r2SCAN meta-GGA gives Ta2Ti4SnPb (C2) an atomic volume of 18 A^3/atom.
DFT-LDA predicts that a (001)-oriented surface of AgYSe<sub>2</sub> (P-42<sub>1</sub>m) (12.8 Å film) has an ionisation energy of 5.5 eV.
HSE06 hybrid DFT gives a (10-10)-oriented surface of Al<sub>3</sub>PtHf<sub>3</sub>Ge<sub>2</sub> (P-62m) (5.9 Å film) a calculated energy band gap of 0.0 eV.
WC predicts that BiPd<sub>2</sub>Sr (Pna2<sub>1</sub>) (remark: doubtful: it includes the strain energy of another functional's geometry) has a ΔE<sub>f</sub> of -0.6 eV/atom.
DFT (PBEsol) gives Fe5NiAl6 (Cmmm) a frequency of the lowest Γ-point optical mode (negative values denote imaginary frequencies) of 130.2 1/cm.
HISS gives a (010)-oriented surface of ZnCd<sub>5</sub>O<sub>6</sub> (C2/m) (4.9 Å film) an EA of 4.6 eV.
BEEF-vdW predicts that Si substituting for C (next to 6 Hf) in Hf2Ta4C5 (C2/m) (1 in 15) has a DOS near E<sub>F</sub> (about ±0.4 eV) of 0.339 states/eV per atom.
DFT (PBEsol) gives CuTi<sub>4</sub>Si<sub>4</sub> (C2/m) a calculated energy band gap of 0.0 eV.
DFT (PBEsol) predicts that a neutral Sr vacancy (site 1 of 2) in NaSr2InBr6 (R3) (30-atom cell, from the pure elements) has a defect formation energy of 4.6 eV.
HSE12s gives oxygen incorporated on the nitrogen sublattice (next to 2 Ti and 4 Zr) in ordered Zr<sub>0.75</sub>Ti<sub>0.25</sub>N (C2/m) (12.5% O) a DOS near E<sub>F</sub> (about ±0.4 eV) of 0.288 states/eV per atom.
HSE06+D3 predicts that a 2D form of InSbSe (Cm) (1 layer) has an energy of cleavage of 0.2 J m-2.
MACE-MPA-0 (machine-learned potential) predicts that a neutral native rubidium interstitial in NiRb<sub>2</sub>Br<sub>4</sub>Cl<sub>2</sub> (I4/mmm) (36-atom cell, from the pure elements) has a defect formation energy of -2.2 eV.
r2SCAN meta-GGA predicts that Zn<sub>2</sub>HgCd<sub>3</sub>S<sub>6</sub> (P3m1) has an a of 4.032 Å and a unit-cell parameter c of 20.00 Å.
HSE06 hybrid DFT gives FeNb<sub>2</sub>Ta<sub>3</sub> (Cmmm) a magnetic moment of 0.2 μB per atom.
DFT (PBEsol) gives a neutral native cesium interstitial in Zn<sub>2</sub>Mg<sub>2</sub>CsAs<sub>3</sub> (P-4m2) (32-atom cell, from the pure elements) a defect formation energy of 4.9 eV.
MACE-MPA-0 (machine-learned potential) gives SnNiNb (F-43m) an atomic volume of 18 A^3/atom.
DFT (PBEsol) gives a (010)-oriented surface of GaBiSe<sub>3</sub> (P2<sub>1</sub>/m) (15.6 Å film) (remark: doubtful: the cells may differ in a second way, such as a distortion that only some of them made, so their differences needn't come from the stated change) an ionisation energy of 5.2 eV.
DFT (PBEsol) gives arsenic incorporated on the cobalt sublattice in γ′-Co<sub>3</sub>Ti (1 in 24) an a of 3.539 Å.
r2SCAN meta-GGA gives a neutral Ti vacancy in a sheet of GeTiTe3 (30-atom cell) a DOS near E<sub>F</sub> (about ±0.4 eV) of 0.415 states/eV per atom, a spin polarisation in the vicinity of the Fermi level of 43.01 %, a net μ<sub>spin</sub> per cell of 2.001 μB and a maximum atom-resolved spin moment of 0.655 μB.
r2SCAN+SOC gives a (110)-oriented surface of AlCuPtTi (F-43m) (4.3 Å film) a WF of 4.5 eV.
HSE06 hybrid DFT predicts that a neutral arsenic vacancy defect (site 2 of 6) in ordered GaP<sub>0.25</sub>As<sub>0.75</sub> (P3m1) (48-atom cell) has a calculated maximum gap around the Fermi energy of 0.345 eV and a calculated HOMO-LUMO energy gap ΔE<sub>HL</sub> of 0.000 eV. In experiments on GaP0.25As0.75 (alloy, F-43m), the band gap is 1.72 eV (film, photoluminescence).
r2SCAN+D3(BJ) gives a 2D form of VSb<sub>3</sub>Se<sub>8</sub> (R-3m) (1 layer) a magnetic moment of 0.2 μB per atom.
r2SCAN meta-GGA gives ZnFeSc<sub>2</sub>B (C2/m) a DOS near E<sub>F</sub> (about ±0.4 eV) of 0.622 states/eV per atom, a spin polarisation in the vicinity of the Fermi level of -35.84 % and a maximum atom-resolved spin moment of 1.618 μB.
SevenNet-0 (machine-learned potential) gives In substituting for Pd in Fe2RhPd (P4/mmm) (1 in 8) a substitutional energy of -0.3 eV.